[r2SCAN meta-GGA] monoclinic NaK3Cs2H4F2 [C2], +0.5% biaxial strain in the (001) plane: longest distance from Na to its first shell of neighbours = 2.465 Å, strain normal to the (001) plane = -0.482 %
[HISS] tetragonal SnZn3S4 [P4/mmm]: lowest optical phonon at the zone centre (negative if imaginary) = -138.4 cm⁻¹
[DD-RSH-CAM] rhombohedral Al2In2P3As [R3m]: calculated band gap = 1.67 eV
[DFT (PBEsol)] tetragonal GaCuMg4 [I422], -3% biaxial strain in the (100) plane: lowest optical phonon at the zone centre (negative if imaginary) = 106.3 cm⁻¹
[HSE06 hybrid DFT] cubic palladium [Fm-3m], +1.5% biaxial strain in the (111) plane: calculated band gap = 0.00 eV; vs observed: unstrained Pd (Fm-3m): band gap 0 eV (a metal, no gap)
[SevenNet-0 (machine-learned potential)] cubic Ir2La [Fd-3m]: volume = 19.4 Å³ per atom; vs observed: volume 18.92 Å³/atom (diffraction)
[r2SCAN meta-GGA] BaSc3Al8 [P3m1]: density = 3.410 g/cm³, mean distance to the nearest neighbour = 2.852 Å, lattice constant a = 5.498 Å, lattice constant c = 9.080 Å, mean distance from the Sc site to its 16 nearest neighbours = 3.248 Å
[HSE06 hybrid DFT] monoclinic ZrTl2Cl4IBr [Cm], +4.5% biaxial strain in the (001) plane: calculated smallest direct gap = 3.642 eV
[HSE06 hybrid DFT] rock salt titanium nitride [Fm-3m], +1.2% biaxial strain in the (111) plane: calculated band gap = 0.00 eV; vs observed: unstrained TiN (rock-salt (B1), Fm-3m): band gap 0 eV (a metal, no gap)
[WC] tetragonal magnesium acetylide [P42/mnm]: calculated band gap = 2.52 eV
[TM] wurtzite BP [P63mc]: energy relative to the zinc blende structure = 9.30 meV/atom
[LAK] NaCrTiS4 [Cm], at 10 GPa: magnetic moment = 0.43 μB per atom
[TM] tetragonal AgTiMg4 [P4/mmm], on the lattice of Mg4ScAg: density of states within about 0.2 eV of the Fermi level = 0.677 states/eV per atom
[DFT-LDA] ZnIn2HfO6 [R3]: calculated smallest direct gap = 2.357 eV
[HSE06 hybrid DFT] monoclinic HgAg2GeS2Te2 [C2], -1.5% uniaxial strain along [010]: calculated band gap = 0.75 eV
[OFR2] tetragonal GaCoMn [I4mm]: density of states within about 0.2 eV of the Fermi level = 0.668 states/eV per atom, mean Fermi velocity = 3.355 10⁵ m/s, spin polarisation near the Fermi level = -41.96 %, largest spin moment on one atom = 3.353 μB